Calculated properties

| crystal | space group | theory | remark | highest-frequency Γ mode without LO–TO splitting [cm⁻¹] | observed |
|---|---|---|---|---|---|
| 2H-gallium monoarsenide | - | r²SCAN | without LO-TO splitting | 265 | GaAs (P63mc): highest zone-centre phonon = 267 cm⁻¹ (nanostructure, Raman scattering at room temperature) |
| TiW | Pm-3m | r²SCAN | without LO-TO splitting | 248 | - |